Computed values

Formula & Symmetry & Theory & Mean atomic volume [Å3/atom] & experiment \\
\hline
orange HgI2 & P42/nmc, No. 137 & r2SCAN+rVV10 & 40 & volume 39.67 Å³/atom (200 K, diffraction) \\